First-principles data

1. La3Au7Ge4 (C2/m): r2SCAN average volume per atom 21 Å³ per atom
2. SrCu2GeS4 (P3221): r2SCAN average volume per atom 21 Å³ per atom [expt.: SrCu2GeS4 (P32): volume = 20.81 Å³/atom (diffraction)]
3. MgScCrS4 (Imma): r2SCAN average volume per atom 20 Å³ per atom
4. Gd6Zn23 (Fm-3m): PBEsol average volume per atom 17 Å³ per atom